SiO2 (P1, triclinic) was studied in DFT (LDA), where its calculated lowest direct band-gap energy E_dir equals 5.643 eV. In experiments on SiO2 (P42/mnm), the optical gap is 8.75 eV (single crystal, 290 K, optical absorption threshold). Cu3Co4Ru intermetallic (Cm, monoclinic) was studied in PET-OMat-S (machine-learned potential), where its GH equals 70.37 GPa, its VRH-averaged elastic modulus E equals 185.5 GPa, its Voigt-Reuss-Hill Poisson ratio ν_VRH equals 0.318, its polycrystalline longitudinal elastic wave velocity vl equals 5.301 km/s, its aggregate shear-wave velocity VS equals 2.739 km/s and its Debye temperature from elastic wave velocities equals 402.5 K. Within r²SCAN+SOC, Mn3Ir intermetallic (Pm-3m, cubic) is found to have a density of states within about 0.2 eV of the Fermi energy of 0.885 states/eV per atom, a highest spin magnetic moment among all atomic sites of 3.955 Bohr magnetons and a highest atom-resolved orbital moment mL in absolute value of 0.029 Bohr magnetons. As measured, it has an ordered moment of 2.6 μB (L12 (AuCu3 type), for Mn). indium iron tantalum oxide (InFeTa2O8) (Cm, monoclinic) was studied in DFT-r2SCAN, where its cell volume per atom equals 13.6 Å^3/atom. MgGa2SiAs4 (Aem2, orthorhombic) was studied in DFT-r2SCAN, where its energy difference ΔE with respect to the I-42m ordered configuration equals 24.85 meV/atom. Within DFT-PBEsol, MnCo3Al2 intermetallic (P4/mmm, tetragonal) is found to have a lowest q = 0 optical phonon frequency ν_opt (minus sign if imaginary) of 160.6 cm⁻¹. Within DFT-r2SCAN, Rh5Ge (C2/m) (-3% biaxial strain in the (001) plane) is found to have a distance from germanium to the furthest atom in its first coordination sphere of 2.702 Å and an out-of-plane strain ε⊥ for the (001) orientation of 2.252 %. Within DFT-PBEsol, palladium germanide (Pd7Ge) (Fm-3m, cubic) is found to have a cell volume per atom of 14.5 Å^3/atom.